Computed values

According to HSE06+D3, S (elemental sulfur) (P3₂21) (strained +1.2% in shear between [11̄00] and [112̄0]) has a calculated band gap of 3.5 eV. Experiment gives unstrained S (Fddd) a band gap of 2.5 eV.
According to GAM, Al₂NbRh₄Ti (Pmm2) (in the TiNbCo₄Al₂ lattice) has a calculated band gap of 0.0 eV.
At the SevenNet-0 (machine-learned potential) level, CoCuPt₂ (P4/mmm) (remark: without LO-TO splitting) shows a highest-frequency Γ mode without LO–TO splitting of 191 cm-1.
At the hybrid DFT (HSE06) level, AgLiO₄ThTl₂ (Cm) shows a calculated band gap of 3.0 eV.
According to hybrid DFT (HSE06), Al₃InN₅Sc (R3m) (under uniaxial strain of +2.4% in the [0001] direction) has a calculated band gap of 2.5 eV.
According to DFT (r2SCAN), Ge3SeTe2 (P3m1) (-1.2% biaxial strain in the (0001) plane) has a volume of 26 Å³ per atom.
According to PBE0, K2Cd2SnTe4 (C2/m) has a calculated band gap of 2.1 eV.
At the WC level, At₄Cd₄Cl₃F (I4̄2m) shows a calculated band gap of 0.3 eV.
At the r2SCAN+SOC level, Ba2HgAuAs2 (P-6m2) shows a DOS within ~0.2 eV of E_F of 0.674 states/eV per atom.
At the SG4 level, Pt₄Ru₂Sc₅Zr (I4/mmm) shows a heat of formation of -0.9 eV/atom.
At the hybrid DFT (HSE06) level, CuHfMn₃Zn (R3m) (remark: without LO-TO splitting) shows a highest-frequency Γ mode without LO–TO splitting of 353 cm-1.
According to hybrid DFT (HSE06), F₆MoV (R3̄) (under uniaxial strain of +2.25% in the [112̄0] direction) (remark: without LO-TO splitting) has a highest-frequency Γ mode without LO–TO splitting of 629 cm-1.
At the GFN1-xTB (tight binding) level, As₃Ga₄P (Pmm2) shows a volume of 24 Å³ per atom.
According to GW (G₀W₀@HSE06), SnGe3S4 (Pm) (-1.2% biaxial strain in the (001) plane) has a calculated band gap of 1.4 eV. Experimentally, Ge0.75Sn0.25S (Pnma) has a band gap of 1.4 eV (nanostructure, diffuse reflectance).
According to PET-MAD-S 1.6 (machine-learned potential), TiMoCN (P-3m1) has a volume of 10 Å³ per atom.
According to hybrid DFT (HSE06), Mg₃STe₂ (P3̄m1) (biaxially strained by +1% in the (101̄0) plane) has a volume of 23 Å³ per atom.